{"formula": "Mn2CoCuAl4", "sg": "Pmmm", "xc": "PET-OMat-S (machine-learned potential)", "atomic volume [Å3/atom]": 12.8}
{"formula": "SnO2", "sg": "I4/m, tetragonal", "case": "(100) slab, 10.7 Å thick film", "xc": "rigid-ion Morse (force field)", "specific surface energy [J m-2]": 1.26}
{"formula": "InAl2BP4", "sg": "P3m1, trigonal", "case": "(11-20) slab, 3.8 Å thick film", "xc": "PBEsol", "theoretical energy gap [eV]": 1.27}
{"formula": "Al3PAsSb", "sg": "Cm, monoclinic", "case": "Al_Sb⁰ center, 54-atom host supercell, chemical potentials taken from the elemental phases", "xc": "MACE-MPA-0+D3(BJ) (machine-learned potential)", "ΔEf [eV]": 1.77}
{"formula": "GeSi3", "sg": "Pmn21", "case": "(100) surface, 7.8 Å film, hydrogen-capped", "xc": "PBE", "EA [eV]": 3.20}
{"formula": "PtSeTe", "sg": "P3m1", "case": "As substituting for Se, 1 in 9", "xc": "rev-vdW-DF2", "density of states N(E) averaged over approximately EF ± 0.4 eV [states/eV per atom]": 0.306}
{"formula": "CdTe", "sg": "Imm2, orthorhombic", "case": "Sb_Te center, +1% (110) epitaxial strain, dopant fraction 1/16", "xc": "SevenNet-0 (machine-learned potential)", "ΔE_sub [eV]": 0.78}
{"formula": "GaAl2P2As", "sg": "P3m1, trigonal", "case": "Pb_Al center (next to 3 As and 1 P), 1/8 substitution", "xc": "PBEsol", "lattice constant a [angstrom]": 3.942, "lattice parameter c [angstrom]": 9.688, "⟨dNN⟩ (dopant site, 4-fold coordination) [angstrom]": 2.667, "relative change in mean atomic volume [%]": 2.801}
{"formula": "Ag2Au3In5", "sg": "Pm, monoclinic", "xc": "PET-MAD-S 1.6 (machine-learned potential)", "remark": "doubtful: the cell and its end members may not have kept one structure", "mixing energy relative to AgIn and AuIn in the Pm structure [meV/atom]": -23.13}
{"formula": "zinc-blende GaP", "case": "(110) slab, 3.9 Å thick film", "measured": "electron affinity = 3.74 eV ((110) face, photoemission ionisation energy less the band gap)", "xc": "PBE0@PBE", "EA [eV]": 3.09}
{"formula": "cubic SbNa3", "case": "(110) slab, 10.7 Å thick film", "xc": "r2SCAN", "specific surface energy [J m-2]": 0.40}
{"formula": "SnSi5C6", "sg": "P31m, trigonal", "xc": "SevenNet-l3i5 (machine-learned potential)", "G_Hill [GPa]": 118.8, "E_VRH [GPa]": 297.0, "elastic stiffness coefficient c11 [GPa]": 373.3, "elastic stiffness coefficient c12 [GPa]": 144.0, "elastic stiffness coefficient c13 [GPa]": 81.60, "elastic stiffness coefficient c33 [GPa]": 423.2}
{"formula": "rock-salt ScP", "sg": "Fm-3m", "case": "(001) surface, 10.6 Å film", "xc": "LDA", "remark": "doubtful: it includes the strain energy of another functional's geometry", "specific surface energy [J m-2]": 1.02}
{"formula": "Fe", "sg": "Fm-3m, cubic", "case": "(111) slab, 5.9 Å thick film", "xc": "LDA", "remark": "doubtful", "density of states N(E) averaged over approximately EF ± 0.2 eV [states/eV per atom]": 1.565}
{"formula": "BiSb3Te6", "sg": "Pm", "measured": "BiSb3Te6 (alloy, R-3m): band gap = 0.17 eV (FTIR absorption edge)", "xc": "r2SCAN", "theoretical energy gap [eV]": 0.28}
{"formula": "Zn2PBr", "sg": "R3m", "xc": "PET-OMAD-S+D3(BJ) (machine-learned potential)", "lowest Γ-point phonon frequency excluding acoustic modes (imaginary reported as negative) [cm^-1]": 43.38}
{"formula": "alpha-MoSi2", "sg": "I4/mmm, tetragonal", "case": "(001) slab, 3.9 Å thick film", "measured": "MoSi2 (I4/mmm): work function = 4.73 eV", "xc": "vdW-DF-cx", "WF [eV]": 4.51}
{"formula": "GaB4P5", "sg": "Cm, monoclinic", "case": "Ga_P⁰ center (site 1 of 5), 30-atom host supercell, chemical potentials taken from the elemental phases", "xc": "MACE-MPA-0 (machine-learned potential)", "ΔEf [eV]": 1.62}
{"formula": "MoS2", "case": "S_Mo⁰ center in a sheet, +1.5% in-plane biaxial strain, 36-atom supercell, S-rich conditions", "xc": "PET-OMat-S (machine-learned potential)", "ΔEf [eV]": 3.48}
{"formula": "fluorite-type SrCl2", "sg": "Fm-3m", "case": "S substituting for Cl, 1 in 16", "xc": "PBE", "ΔE_sub [eV]": 3.39}
{"formula": "LiCu3In2", "sg": "P-3m1, trigonal", "xc": "PBE", "density of states N(E) averaged over approximately EF ± 0.4 eV [states/eV per atom]": 0.375}
{"formula": "GaSe", "case": "two-dimensional crystal", "xc": "r2SCAN+D4", "theoretical energy gap [eV]": 2.61}
{"formula": "hexagonal diamond Si", "sg": "P63/mmc", "measured": "Si (Fd-3m): volume = 20.02 Å³/atom (diffraction)", "xc": "Tersoff (force field)", "atomic volume [Å3/atom]": 20.0}
{"formula": "Al2AsSb", "sg": "R3m", "case": "neutral Al vacancy (next to 1 As and 3 Sb), 28-atom cell", "xc": "r2SCAN", "remark": "doubtful", "cell spin magnetic moment [μB]": 1.073}